DFT-PBEsol predicts that Ga7P3As2Sb2 in R3m has a Voigt–Reuss–Hill shear modulus of 40.96 GPa, a Hill Young's modulus EH of 102.2 GPa, an elastic modulus C11 of 128.1 GPa, an elastic modulus C12 of 39.54 GPa, an elastic modulus C13 of 32.80 GPa and an elastic modulus C33 of 139.9 GPa. DD-r2SCANH gives ZrRuBr6 in P31m (on the lattice of ZrRuI6) a computed energy band gap of 3.94 eV. DFT-PBEsol predicts that Ti3Ru4Al in R-3m has a formation energy from the elements of -0.77 eV/atom. DFT-r2SCAN gives HgAlAsSe in R3m a hole conductivity effective mass (directional harmonic mean) of 0.162 mₑ. DFT-PBEsol gives BeGeN2 in I-42d (+0.8% biaxial strain in the (001) plane) an average volume per atom of 9.3 A^3/atom. DFT-r2SCAN gives Co2SnSi2 in P-3m1 an average volume per atom of 13.8 A^3/atom. DD-RSH-CAM gives Al3BP4 in P-4m2 (on the lattice of Ga3BP4) a computed direct band gap of 1.808 eV. PET-OMat-S+D3(BJ) (machine-learned potential) gives CdI2-type hafnium diselenide (+1% uniaxial strain along [0001]) a Tr(κL)/3 at 300 K of 6.638 W/m·K, a κL perpendicular to c at 300 K of 9.056 W/m·K, a lattice contribution to the c-axis thermal conductivity at 300 K of 1.802 W/m·K and an average lattice thermal conductivity of the isotopically pure crystal at 300 K of 6.713 W/m·K. DFT-PBEsol predicts that Cr3Mo2WB6 in C2 has a frequency of the lowest Γ-point optical mode (negative values denote imaginary frequencies) of 180.0 1/cm. SevenNet-l3i5 (machine-learned potential) gives YPbO2Cl in I4mm an elastic modulus C11 of 94.04 GPa, an elastic modulus C12 of 41.53 GPa, an elastic modulus C13 of 14.92 GPa, an elastic modulus C33 of 28.99 GPa and an elastic modulus C44 of -0.53 GPa. DFT-HSE06 predicts that Ca2NbO4 in I4/mmm has an elastic modulus C33 of 252.2 GPa, an elastic modulus C44 of 55.55 GPa, a Poisson's ratio (Hill) of 0.342, a vL (polycrystal) of 7.221 km/s, a S-wave velocity of the polycrystalline material of 3.542 km/s and a Debye temperature ΘD from the average sound velocity of 498.4 K. DFT-r2SCAN gives BaSnSeTe in Pmm2 (remark: doubtful) a hole conductivity effective mass (directional harmonic mean) of 0.148 mₑ. DFT-HSE06 gives defect chalcopyrite manganese gallium selenide (-2.4% biaxial strain in the (001) plane) a highest spin magnetic moment among all atomic sites of 4.531 μ_B, a strain-induced change in total energy of 4.224 meV atom⁻¹ and an average in-plane normal stress (+ tensile, − compressive) of -1.140 GPa. In experiments on unstrained MnGa2Se4 (I-4), the ordered moment is 4.8 μB (for Mn, neutron powder diffraction at 4.2 and 3 K). r2SCAN+rVV10 gives ZrHf2S2Se4 in C2 a frequency of the lowest Γ-point optical mode (negative values denote imaginary frequencies) of 57.42 1/cm. DFT-PBEsol predicts that La3YS6 in P3m1 (-0.5% biaxial strain in the (11-20) plane) (remark: without LO-TO splitting) has a highest phonon wavenumber at q = 0 (without LO–TO splitting) of 296 1/cm. DFT-HSE06 predicts that cesium orthovanadate (Cs3VO4) in Imm2 has a frequency of the lowest Γ-point optical mode (negative values denote imaginary frequencies) of 27.73 1/cm.